Calculated properties

GaNaSeTe (#24) was studied in r²SCAN, where its harmonic average of the effective mass of holes over crystal directions equals 0.464 m0, its arithmetic mean of the Voigt and Reuss shear moduli equals 9.34 GPa, its polycrystalline Young's modulus (Hill) equals 25.02 GPa, its VRH Poisson's ratio equals 0.340 and its speed of sound (longitudinal, polycrystalline) equals 3.035 km s⁻¹.
Within LAK, ordered MgS<sub>0.5</sub>Te<sub>0.5</sub> (#160) is found to have an average volume per atom of 28 A^3/atom.
Within r²SCAN, AgCuAl2Te4 (I-4) is found to have an average volume per atom of 29 A^3/atom.
In experiments on unstrained MoTe2 (P63/mmc), the density is 7780 kg/m³. In experiments on unstrained MoTe2 (hexagonal, P63/mmc), a = 3.52, c = 13.97 Å. 2H-molybdenum ditelluride (+1% [0001] uniaxial strain) was studied in r2SCAN+rVV10, where its unit-cell parameter a equals 3.540 Å, its cell parameter along the c axis equals 14.31 Å, its density ρ equals 7.507 g cm⁻³, its average nearest-neighbor distance equals 2.721 Å, its shortest bond length from Te to its first coordination sphere equals 2.721 Å and its maximum first-shell Te–neighbour separation r<sub>max</sub> equals 2.721 Å.
ordered HgSe<sub>0.25</sub>S<sub>0.75</sub> (#215) was studied in HSE06 (remark: doubtful: it includes the strain energy of another functional's geometry), where its energy of mixing ΔE<sub>mix</sub> (reference states: HgSe and HgS, both in space group F-43m) equals 6.353 meV per atom.
B<sub>4</sub>WZr (#71) was studied in r²SCAN (remark: without LO-TO splitting), where its highest phonon wavenumber at q = 0 (without LO–TO splitting) equals 852 cm-1.
When Se (R-3) at ambient pressure is measured, the volume is 27.51 Å³/atom (diffraction). Within rVV10, rhombohedral selenium (#148) (at 2 GPa) is found to have an average volume per atom of 25 A^3/atom.
Within rev-vdW-DF2, Hf2S3Te (Pm) (remark: doubtful: it includes the strain energy of another functional's geometry) is found to have an enthalpy of formation of -1.5 eV per atom.
4H-silver (-1.2% [11-20] uniaxial strain) was studied in PBEsol, where its min. optical phonon freq. at Γ (imag. as negative) equals 51.04 cm-1.
Within r²SCAN, BaSrS2O8 (R-3) is found to have an average volume per atom of 15 A^3/atom.
Within r2SCAN+SOC, BaCdPt<sub>4</sub> (#216) is found to have an enthalpy of formation of -0.5 eV per atom.
CHf<sub>2</sub>InZr (#123) (in the Hf<sub>2</sub>TiInC lattice) was studied in r²SCAN, where its out-of-plane (c-axis) ρλ product equals 26.27 10⁻¹⁶ Ω m².